[r²SCAN] Re4Tc (R-3m): average volume per atom = 14.6 Å^3/atom
[r²SCAN] LiNbB4 (Pmmm): average volume per atom = 8.8 Å^3/atom
[r²SCAN] Na2ZnO2 (P21/c): average volume per atom = 12.9 Å^3/atom
[r2SCAN+rVV10] Li2Ti8O17 (C2/m): average volume per atom = 12.7 Å^3/atom
[r²SCAN] LuScRu2 (Fm-3m): average volume per atom = 17.2 Å^3/atom
[r²SCAN] RbCu2P (R-3m): average volume per atom = 21.8 Å^3/atom
[vdW-DF-cx] BaHgTeSe (Cmc21): average volume per atom = 32.5 Å^3/atom
[r²SCAN] CsHTe·H2O (P1): average volume per atom = 24.0 Å^3/atom
[PBEsol] DyRhBi (F-43m): average volume per atom = 23.6 Å^3/atom
[r2SCAN+rVV10] gratonite (Pb9As4S15): average volume per atom = 25.4 Å^3/atom; vs experiment: volume 25.38 Å³/atom (diffraction)
[r²SCAN] Li3YSb2 (P-3m1): average volume per atom = 21.4 Å^3/atom
[r²SCAN] LaRuN (P42/mmc): average volume per atom = 18.1 Å^3/atom
[r²SCAN] KBrCl4 (P-1): average volume per atom = 31.4 Å^3/atom
[r²SCAN] Sr2NbO3N (Cmc21): average volume per atom = 14.8 Å^3/atom
[r2SCAN+rVV10] CaCuGa (Pnma): average volume per atom = 19.1 Å^3/atom
[r²SCAN] Hg3(BO3)2 (R-3c): average volume per atom = 14.0 Å^3/atom; vs experiment: volume 13.55 Å³/atom (293 K, diffraction)
[r²SCAN] Au2GeS3 (Cmc21): average volume per atom = 28.1 Å^3/atom
[r²SCAN] Ho2AlGe2 (Immm): average volume per atom = 20.9 Å^3/atom
[r2SCAN+rVV10] RaSe (Cmcm): average volume per atom = 36.1 Å^3/atom
[r2SCAN+rVV10] Rb2CrO4 (Pnma): average volume per atom = 17.9 Å^3/atom; vs experiment: volume 18.45 Å³/atom (293 K, diffraction)
[HSE06+D3] SbSBr (Pnma): average volume per atom = 25.2 Å^3/atom; vs experiment: volume 26.01 Å³/atom (diffraction)
[r2SCAN+rVV10] PbBi2O4 (Cmc21): average volume per atom = 17.7 Å^3/atom
[r²SCAN] BaOsGe3 (I4mm): average volume per atom = 21.7 Å^3/atom
[rev-vdW-DF2] BaSr2Bi4I2 (I4/mmm): average volume per atom = 37.1 Å^3/atom